Calculated properties

Calculations on tetragonal Ga₂Rh₂La in P4/nmm, #129 with r2SCAN+rVV10 yield an enthalpy of formation of -0.88 eV/atom.
With GGA-PBE, we obtain for cubic OsTa₃ in Fm3̄m, #225 an enthalpy of formation of -0.26 eV/atom.
With r²SCAN, we obtain for triclinic K₄CO₅ in P1̄, #2 an enthalpy of formation of -1.59 eV/atom.
Calculations on epsilon-iron monosilicide with r²SCAN yield an enthalpy of formation of -0.28 eV/atom. As measured, FeSi (P213) has a formation enthalpy of -18.8 kcal/mol (293 K, aluminium solution calorimetry).
Calculations on cubic U₃BaFr₄O₁₂ in Im3̄, #204 with r²SCAN yield an enthalpy of formation of -2.92 eV/atom.
With HSEsol, we obtain for AgBiSnSe3 in R3m an enthalpy of formation of -0.33 eV/atom.
With r²SCAN, we obtain for orthorhombic Bi₂ZnCa₂ in Pmma, #51 an enthalpy of formation of -0.76 eV/atom.
Calculations on cubic IrCoFe₂ in Fm3̄m, #225 with r2SCAN+rVV10 yield an enthalpy of formation of -0.17 eV/atom.
Calculations on trigonal BeRe₂Si₃ in P3₁12, #151 with r²SCAN yield an enthalpy of formation of -0.40 eV/atom.
Calculations on half-Heusler PdYSb with r²SCAN yield an enthalpy of formation of -1.24 eV/atom.
With r²SCAN, we obtain for hexagonal perovskite Ru₂LaBa₃O₉ an enthalpy of formation of -2.45 eV/atom.
With HSE, we obtain for trigonal AcAlTeO₆ in P312, #149 an enthalpy of formation of -2.46 eV/atom.
Calculations on scheelite-type calcium selenate with r²SCAN yield an enthalpy of formation of -1.81 eV/atom. When CaSeO4 (phase not stated) is measured, the formation enthalpy is -265.25 kcal/mol (298 K).
Calculations on rhombohedral EuHfB₂O₆ in R3̄, #148 with r²SCAN yield an enthalpy of formation of -3.16 eV/atom.
With GGA-PBE, we obtain for rhombohedral Ag₃AsSe₃ in R3c, #161 an enthalpy of formation of -0.10 eV/atom. As measured, it has a formation enthalpy of -101.8 kJ/mol (powder, 298 K, EMF with solid electrolyte).
Calculations on orthorhombic Hg₄Rb in Cmmm, #65 with r²SCAN yield an enthalpy of formation of -0.16 eV/atom.
Calculations on cubic perovskite lanthanum cobalt oxide with r²SCAN yield an enthalpy of formation of -2.51 eV/atom. As measured, LaCoO3 (R-3c) has a formation enthalpy of -1232 kJ/mol (powder, 298.15 K, acid solution calorimetry).
Calculations on TaCrGe in P-62m with r²SCAN yield an enthalpy of formation of -0.21 eV/atom.
Calculations on hexagonal AgYGe in P6₃mc, #186 with GGA-PBE yield an enthalpy of formation of -0.63 eV/atom.
Calculations on BN in R3m with vdW-DF-cx yield an enthalpy of formation of -1.35 eV/atom. When BN (hexagonal, P63/mmc) is measured, the formation enthalpy is -254.4 kJ/mol (298 K).
With r2SCAN+rVV10, we obtain for NaRuBrF5 in P-1 an enthalpy of formation of -2.05 eV/atom.
With r²SCAN, we obtain for MgCo6P4 in I4/mmm an enthalpy of formation of -0.52 eV/atom.
Calculations on cubic CrNiRbF₆ in F4̄3m, #216 with r2SCAN+U yield an enthalpy of formation of -2.80 eV/atom.
Calculations on Ba2ThS6 in P42/nmc with r2SCAN+rVV10 yield an enthalpy of formation of -1.95 eV/atom.
Calculations on rhombohedral lead(II) selenide in R3, #146 with r2SCAN+rVV10 yield an enthalpy of formation of -0.49 eV/atom. As measured, PbSe (NaCl type, Fm-3m) has a formation enthalpy of -23.8 kcal/mol (298 K).
With r²SCAN, we obtain for Na2CoO3 in Cm an enthalpy of formation of -1.44 eV/atom.
With GGA-PBE, we obtain for tetragonal In₅AgSe₈ in P4̄2m, #111 an enthalpy of formation of -0.50 eV/atom.
With r²SCAN, we obtain for rhombohedral lanthanum lutetium oxide in R3̄, #148 an enthalpy of formation of -3.71 eV/atom.
Calculations on triclinic CuNiO₅S in P1̄, #2 with r2SCAN+U yield an enthalpy of formation of -1.27 eV/atom.
Calculations on CsCl-type ZnSc with GGA-PBE yield an enthalpy of formation of -0.38 eV/atom. When it is measured, the formation enthalpy is -83 kJ/mol (298 K, high-temperature direct synthesis calorimetry).
Calculations on triclinic CuAs₂P₂Br in P1̄, #2 with r²SCAN yield an enthalpy of formation of -0.18 eV/atom.
Calculations on tetragonal Rh₂CaP₂ in I4/mmm, #139 with r²SCAN yield an enthalpy of formation of -1.07 eV/atom.